Simulation summary

[PET-MAD-S 1.6 (machine-learned potential)] zinc(II) oxide [P3m1, #156], uniaxial strain ∥ [11-20]: +1.2%: elastic strain energy = 0.646 meV/atom, uniaxial tensile stress (negative in compression) = 1.374 GPa
[PBEsol] FeCoPtNi [Pmmm], +1% uniaxial strain along [010]: magnetic moment per atom = 1.39 μB/atom [expt.: unstrained Fe0.25Co0.25Ni0.25Pt0.25 (alloy, Fm-3m): saturation moment per atom 1.456 μB (50 K, isothermal magnetization curve)]
[PBEsol] TlUF6 [R-3]: G_Hill = 6.58 GPa, Young's modulus E in the Hill approximation = 16.93 GPa, C11 = 29.32 GPa, C12 = 11.82 GPa, C13 = 4.98 GPa, C33 = 20.74 GPa
[r2SCAN] Lu4GeAsSe2 [P2/m, #10]: ΔHf = -1.68 eV atom⁻¹
[r2SCAN] MoCu3Al6 [P3m1, #156]: N(E) within ~0.2 eV of EF = 0.329 states/eV per atom
[HSE12] MnW3Co8 [P-4m2]: magnetic moment per atom = 1.68 μB/atom
[r2SCAN] Zn3Se2Te [I-4m2, #119], uniaxial strain ∥ [100]: +2%: direction-averaged hole mass mh (harmonic mean) = 0.268 mₑ, median energy of optical excitations = 5.444 eV, elastic strain energy = 2.231 meV/atom, uniaxial tensile stress (negative in compression) = 1.419 GPa
[SCAN] MgAg2C2O6 [P-3, #147] (remark: doubtful: it includes the strain energy of another functional's geometry): ΔHf = -1.45 eV atom⁻¹
[LAK] MgVCo4Ga2 [P4/mmm] (remark: doubtful): N(E) within ~0.2 eV of EF = 0.638 states/eV per atom, spin polarization around the Fermi energy = 22.02 %, maximum site-projected spin moment = 0.785 μB
[PBEsol] Hf2CoNiSi4 [Pm]: volume = 13.6 Å³/atom
[HSE06] Mo3Rh [Pm-3n, #223]: N(E) within ~0.2 eV of EF = 0.730 states/eV per atom
[r2SCAN] Ba3SrTa4Ir4 [I4mm, #107]: cell length a = 6.424 angstrom, volumetric mass density = 10.07 g/cm³, ⟨dNN⟩ = 2.896 angstrom